Calculated properties

DD-RSH-CAM run on lanthanum scandium oxide (space group R-3, No. 148) finished: theoretical bandgap = 6.8 eV; vs observed: LaScO3 (Pnma): band gap 6.0 eV (onset of optical conductivity)
DFT (r2SCAN) run on OTe3Zn4 (space group P-43m, No. 215), biaxial ε∥ = -1.5%, (001) plane (remark: without LO-TO splitting) finished: highest-frequency Γ mode without LO–TO splitting = 344 cm-1
M11-L run on potassium bismuth disulfide (space group P-3m1, No. 164) finished: absorption edge at α = 10 μm⁻¹ = 2.790 eV, optical reflectance for 589 nm light = 24.90 %, 589 nm refractive index = 2.992, k at 589 nm = 0.000, 193 nm refractive index = 1.037, k at 193 nm = 1.675
PET-OMat-S (machine-learned potential) run on scandium disilicide (space group Cmcm, No. 63) finished: formation enthalpy = -0.5 eV atom⁻¹